r2SCAN predicts that intermetallic BaTi<sub>3</sub>Pb<sub>5</sub> (P6/mmm) (nonmagnetic calculation) has a bulk modulus of 61 GPa.
r2SCAN predicts that intermetallic WReNi2Ir2 (P2_1/m) has a bulk modulus of 328 GPa.
PBE predicts that CoAlF6 (cobalt aluminum fluoride) (Fm-3m) has a bulk modulus of 95 GPa.
r2SCAN predicts that LaWN3 (R-3c) (no spin) has a bulk modulus of 247 GPa.
r2SCAN predicts that the vanadium copper boride VCuB (Pnma) (nonmagnetic calculation) has a bulk modulus of 243 GPa.
r2SCAN predicts that the vanadium ruthenium phosphide VRuP (Pnma) has a bulk modulus of 215 GPa.
PBE gives intermetallic Zr<sub>5</sub>SnBi<sub>2</sub> (C2/m) a bulk modulus of 101 GPa.
PBE gives intermetallic Lu<sub>2</sub>Pd<sub>4</sub>ZnIn (P4/mmm) a bulk modulus of 110 GPa.
r²SCAN+rVV10 predicts that the lithium niobium oxide LiNbO<sub>3</sub> (P2<sub>1</sub>/m) has a bulk modulus of 107 GPa. In experiments on LiNbO3 (R3c), the bulk modulus is 115.4 GPa (single crystal, 298 K, constant E, Reuss value from measured single-crystal elastic constants).
r2SCAN gives Li2GeTeO6 (C2) a bulk modulus of 99 GPa.
r2SCAN gives PdBe2 (I4/mmm) (no spin) a bulk modulus of 161 GPa.
r2SCAN predicts that scheelite-type SrMoO4 (I41/a) has a bulk modulus of 73 GPa. In the lab, it shows a bulk modulus of 71 GPa (scheelite, powder, 300 K, high-pressure x-ray diffraction).
r²SCAN+rVV10 gives Rb2Ti4O9 (C2/m) a bulk modulus of 82 GPa.
r2SCAN predicts that double perovskite LiNd<sub>2</sub>OsO<sub>6</sub> has a bulk modulus of 123 GPa.
r2SCAN gives intermetallic LiSc<sub>3</sub>Al<sub>2</sub> (P-3m1) a bulk modulus of 66 GPa.
r²SCAN+rVV10 predicts that Tl<sub>2</sub>C<sub>15</sub>F<sub>2</sub> (P1) has a bulk modulus of 103 GPa.